Computed values

Q: What does GGA-PBEsol give for the AgCuSnSe$_3$ (010) surface (space group No. 8) (6.2 Å thick)?
A: The electron affinity is 4.91 eV.

Q: What does PBE0@PBE give for the (110) surface of Ta2O5 (space group Cmmm) (7.3 Å film)?
A: The electron affinity is 2.91 eV.
Experimentally, Ta2O5 (phase not stated) has an electron affinity of 3.3 eV.

Q: What does GGA-PBE give for the hafnium dioxide (100) surface (space group No. 29) (5.3 Å thick)?
A: The electron affinity is 3.06 eV.
In the lab, HfO2 (phase not stated) shows an electron affinity of 2.7 eV.

Task: estimate the GGA-PBEsol result for the (110) facet of orthorhombic tridymite (silicon(IV) oxide) (space group No. 20) (4.4 Å thick).
Answer: electron affinity 2.92 eV
Measurements on SiO2 (phase not stated) find an electron affinity of 0.9 eV.

Q: What does PBE+D3 give for the In$_2$GaAs$_3$ (100) surface (space group No. 44) (6.3 Å thick)?
A: The electron affinity is 4.53 eV.

Q: What does GGA-PBE give for the potassium aluminium molybdate (10-10) surface (space group No. 164) (9.7 Å thick)?
A: The electron affinity is 5.75 eV.

Task: estimate the LDA result for the Ga$_3$P$_2$As (010) surface (space group No. 8) (11.7 Å thick).
Answer: electron affinity 4.41 eV

Q: What does GGA-PBEsol give for the caesium lead bromide (100) surface (space group No. 140) (8.1 Å thick)?
A: The electron affinity is 3.50 eV.

Q: What does PBE0 give for the (110) surface of Si2N2O (space group Cmc21) (14.1 Å film)?
A: The electron affinity is 2.05 eV.

Q: What does GGA-PBE give for a two-dimensional crystal of In$_3$AlGa$_2$Se$_4$Te$_2$ (remark: doubtful)?
A: The electron affinity is 3.93 eV.

Q: What does optB86b-vdW give for a sheet of BN (space group P-6m2) (1 layer)?
A: The electron affinity is 1.70 eV.
Experimentally, BN (cubic, F-43m) has an electron affinity of -0.3 eV.

Q: What does HSE06@PBE give for the NaCl-type lithium iodide (110) surface (4.2 Å thick)?
A: The electron affinity is 1.90 eV.
In experiments on LiI (Fm-3m), the electron affinity is 1.4 eV.

Q: What does HSE06@PBE give for the InGaAlAs$_3$ (11-20) surface (space group No. 156) (4.1 Å thick)?
A: The electron affinity is 3.36 eV.

Q: What does GGA-PBE give for the Hg$_4$ZnTe$_5$ (100) surface (space group No. 44) (6.7 Å thick)?
A: The electron affinity is 3.85 eV.

Q: What does HSE06 give for the point defect Sn$_{\mathrm{Se}}^{×}$ in a sheet of stannic selenide (in-plane strain ε$_{xx}$ = ε$_{yy}$ = +1.5%, 36 atoms per cell) (remark: doubtful)?
A: The electron affinity is 4.89 eV.

Task: estimate the HSE06@PBE result for the B3 magnesium monoxide (110) surface (6.4 Å thick).
Answer: electron affinity 2.36 eV
When MgO (Fm-3m) is measured, the electron affinity is 1 eV.

Q: What does HSE06 give for a sheet of rhombohedral Sb2Se3 (space group R-3m) (1 layer)?
A: The electron affinity is 4.70 eV.
When Sb2Se3 (Pnma) is measured, the electron affinity is 4.15 eV.

Task: estimate the MS2 result for the β-gallium mononitride (110) surface (9.5 Å thick).
Answer: electron affinity 4.13 eV
As measured, GaN (wurtzite, P63mc) has an electron affinity of 4.1 eV (298 K).

Task: estimate the GGA-PBE result for the (11-20) surface of AuInSe2 (space group R3m) (6.5 Å film).
Answer: electron affinity 4.39 eV

Task: estimate the PBEsol+D3(BJ) result for the gallium monoarsenide (110) surface (6.0 Å thick).
Answer: electron affinity 4.74 eV
As measured, it has an electron affinity of 4.07 eV (single crystal, (110) face, photoelectric threshold minus gap).

Task: estimate the GGA-PBEsol result for the Ba$_2$CaB$_2$O$_6$ (100) surface (space group No. 12) (4.2 Å thick).
Answer: electron affinity 1.40 eV

Task: estimate the PBE+D3 result for the (110) surface of rock-salt NaCl (space group Fm-3m) (10.0 Å film).
Answer: electron affinity 1.99 eV
When NaCl (Fm-3m) is measured, the electron affinity is 0.8 eV (published photoelectric threshold minus luminescence-excitation gap).

Task: estimate the r²SCAN result for the monoclinic zirconium oxide (010) surface (5.2 Å thick).
Answer: electron affinity 1.31 eV
In the lab, ZrO2 (phase not stated) shows an electron affinity of 2.07 eV.

Task: estimate the GGA-PBE result for the (11-20) surface of ZnSiN2 (space group R3m) (6.2 Å film).
Answer: electron affinity 4.24 eV